First-principles data

Calculations on TiOCl (Pmmn, #59) with r2SCAN+rVV10 yield a formation energy of -2.7 eV per atom. Experimentally, it has a formation enthalpy of -180 kcal/mol (298 K).

Calculations on LaV₂Al₂₀ (Fd-3m, #227) with RPBE yield a net magnetization of 0.0 μB per atom.

With HSE06+D3, we obtain for monoclinic WO₂ a unit cell dimension a of 5.503 Å, a cell length b of 4.895 Å, a cell length c of 5.630 Å and a lattice parameter β of 120.95 degrees. Experiment gives WO2 (P21/c) a = 4.86, c = 2.77 Å (distorted rutile, rutile-type tetragonal cell of distorted structure, on the paper's own axes).

Calculations on CaZn₂N₂ (P-3m1, #164) with HSEsol yield a formation energy of -0.5 eV per atom.

Calculations on LiNO3 (R-3c) with revPBE+D3 yield a formation energy of -0.9 eV per atom. Experiment gives it a formation enthalpy of -481.6 kJ/mol (298 K).

With vdW-DF-cx, we obtain for mullite-type Bi₂Fe₄O₉ a unit cell dimension a of 7.912 Å, a cell length b of 8.451 Å and a cell length c of 5.942 Å. Experiment gives it a = 7.905, b = 8.428, c = 6.005 Å (diffraction, on the paper's own axes).

Calculations on ScCu₂ (I4/mmm, #139) with revTPSS yield a unit cell dimension a of 3.243 Å and a cell length c of 8.313 Å.

With B3LYP, we obtain for YNi2B2C (I4/mmm) a formation energy of -0.5 eV per atom.

Calculations on Li₂MoO₃(TeO₃) (P2₁/c, #14) with revPBE+D3 yield a unit cell dimension a of 5.362 Å, a cell length b of 13.002 Å, a cell length c of 8.405 Å and a lattice parameter β of 124.82 degrees.

With HSEsol, we obtain for B2 ScPt (Pm-3m, #221) a cell volume per atom of 17 A^3/atom. In experiments on it, the volume is 17.48 Å³/atom (diffraction).

Calculations on Heusler Co₂MnGe with rVV10 yield a cell volume per atom of 12 A^3/atom.

With revPBE+D3, we obtain for YB6 (Pm-3m) a unit cell dimension a of 4.059 Å. As measured, YB6 (Pm-3m) has a = 4.102 Å (CaB6 type, single crystal, X-ray diffraction).